Crystal & Space group & Case & Method & Remark & Result & expt. \\
\hline
(100) monoclinic Ge$_5$Si surface & C2/m & slab thickness 11.9 Å, H-passivated & HSEsol & - & theoretical smallest direct gap 1.500 eV & - \\
Cd5S3Te2 & R3m & I substituting for S (site 2 of 3), 1 in 12 & DFT-LDA & doubtful: it includes the strain energy of another functional's geometry & substitution energy 0.61 eV & - \\
tetragonal BPSe$_4$ & I$\bar{4}$ & - & r2SCAN meta-GGA & - & lattice constant a 5.706 Å; lattice constant c 8.537 Å & - \\
Nb & - & (111) surface slab, roughly 11 Å in thickness, outermost Nb sites occupied by W & rev-vdW-DF2 & - & density of states within about 0.2 eV of the Fermi level 1.261 states/eV per atom & - \\
orthorhombic Y$_2$Ir$_3$AuSi$_4$ & C222 & neutral V$_{\mathrm{Au}}$, relative to the pure elements, supercell of 40 atoms & HSE06 hybrid DFT & doubtful: it includes the strain energy of another functional's geometry & formation energy 0.54 eV & - \\
orthorhombic W$_3$Pd$_{13}$ & Amm2 & - & TM & - & density of states within about 0.4 eV of the Fermi level 0.788 states/eV per atom & - \\
trigonal Nb$_2$Ru & P$\bar{3}$m1 & - & r2SCAN meta-GGA & - & lattice constant a 4.527 Å; lattice constant c 5.531 Å & - \\
hexagonal BaRh$_6$Si$_4$ & P$\bar{6}$m2 & Sn$_{\mathrm{Si}}$ (9-fold site), dopant: Sn, 8.33% & r2SCAN meta-GGA & - & density of states within about 0.4 eV of the Fermi level 0.354 states/eV per atom & - \\
(110) rock salt SnSe surface & - & film 12.6 angstroms in thickness & DFT-LDA & - & ionization potential 4.68 eV & SnSe (orthorhombic (GeS-type, Pnma)): ionisation energy = 4.92 eV ((100) face, XPS secondary cut-off) \\
tetragonal Ta$_5$Nb$_4$Pd & P4/mmm & neutral V$_{\mathrm{Ta}}$ (next to 8 Nb and 6 Ta), relative to the pure elements, supercell of 40 atoms & r2SCAN+SOC & doubtful: it includes the strain energy of another functional's geometry & formation energy 3.17 eV & - \\
(100) tetragonal Sc$_2$Ti$_2$Sn$_2$O surface & I4/mmm & film 8.2 angstroms in thickness & MACE-MPA-0 (machine-learned potential) & - & surface energy 1.24 J/m2 & - \\
tetragonal La$_2$MnIr$_3$P$_4$ & P$\bar{4}$m2 & neutral Mn$_{\mathrm{P}}$ (site 1 of 3), relative to the pure elements, supercell of 30 atoms & DFT (PBEsol) & doubtful: the cell isn't fully relaxed & formation energy 1.95 eV & - \\
(001) tetragonal PdTeI surface & P4$_2$/mmc & film 11.2 angstroms in thickness & DFT-LDA & - & density of states within about 0.2 eV of the Fermi level 0.309 states/eV per atom & - \\
HgC4N2H4Br2 & C2/m & neutral C-on-N antisite, 26-atom cell & M05-2X & doubtful & theoretical widest gap near the Fermi level 3.999 eV & - \\
monoclinic TaW$_2$ & P2$_1$/m & - & HSE06 hybrid DFT & - & density of states within about 0.4 eV of the Fermi level 0.406 states/eV per atom & - \\
monoclinic ordered Mg$_{0.25}$Zn$_{0.75}$LaSn & C2/m & - & PET-OMat-S (machine-learned potential) & - & formation energy -0.56 eV/atom & - \\
(100) orthorhombic Pt$_4$Pd$_3$ surface & Immm & film 6.9 angstroms in thickness & DFT (PBEsol) & - & surface energy 2.17 J/m2 & - \\
rhombohedral PbCdSeTe & R3m & - & DD-PBE0 & - & theoretical widest gap near the Fermi level 1.788 eV; theoretical gap between filled and empty levels 1.788 eV & - \\
monoclinic LaYTl$_2$S$_4$ & P2/m & neutral La$_{\mathrm{Tl}}$ (site 1 of 2), relative to the pure elements, supercell of 32 atoms & PET-OMat-S (machine-learned potential) & - & formation energy -1.19 eV & - \\
IrB & - & (11-20) film, about 14 Å thick, with Ni for the outermost Ir & HSE06 hybrid DFT & - & work function 5.37 eV & - \\
(101) tetragonal Ru$_4$PdSi$_5$ surface & P4/mmm & film 11.4 angstroms in thickness & r2SCAN meta-GGA & - & work function 4.78 eV & - \\
orthorhombic Pt$_3$NiCu$_4$ & Amm2 & neutral V$_{\mathrm{Cu}}$ (next to 7 Cu, 1 Ni and 4 Pt), relative to the pure elements, supercell of 32 atoms & DFT (PBEsol) & - & formation energy 1.48 eV & - \\
IrPtSi & P4/nmm & - & HSE12 & - & density of states within about 0.4 eV of the Fermi level 0.272 states/eV per atom & - \\
monoclinic Sn$_5$Te$_6$ & C2/m & - & r2SCAN+D3(BJ)-ATM & - & density of states within about 0.4 eV of the Fermi level 0.458 states/eV per atom & - \\
(001) monoclinic La$_2$Pd$_2$Au$_3$ surface & C2/m & film 6.7 angstroms in thickness & DFT (PBEsol) & - & surface energy 1.32 J/m2 & - \\
RbAgS3 & C2/c & - & DFT (PBEsol) & - & volume 25.7 Å³/atom & - \\
(10$\bar{1}$0) hexagonal La$_3$Au$_2$Ag$_3$ surface & P$\bar{6}$2m & film 12.9 angstroms in thickness & r2SCAN meta-GGA & - & work function 2.92 eV & - \\
VPd9Sn2 & P4/mmm & Si substituting for Sn, 1 in 4 & DFT-LDA & doubtful & net spin moment of the cell 1.846 μB & - \\
MgRh2Al & P4/mmm & - & r2SCAN meta-GGA & - & lattice constant a 3.011 Å; lattice constant c 6.132 Å; density 7.678 g/cm³; mean distance to the nearest neighbour 2.597 Å; shortest distance between two atoms 2.569 Å & - \\
triclinic ordered CdSi$_{0.25}$Ge$_{0.75}$PAs & P1 & - & HSE06 hybrid DFT & - & theoretical band gap 1.30 eV & - \\
tetragonal In$_2$PbF$_4$ & I4/mmm & ultrathin sheet, 1L & DFT-LDA & - & formation energy -2.00 eV/atom & - \\
monoclinic ordered Ba$_{1.5}$Ca$_{0.5}$ZnNSb & Pm & - & r2SCAN meta-GGA & - & volume 27.3 Å³/atom & - \\